{"formula": "rhombohedral Zn2MgO3", "sg": "R3m, rhombohedral", "case": "share: 27", "xc": "PBE0 with 27% exact exchange", "Eg (PBE0, α = 27%) [eV]": 3.96, "measured": "Zn2MgO3 (alloy, P63mc): band gap = 3.99 eV (film, optical transmission)"}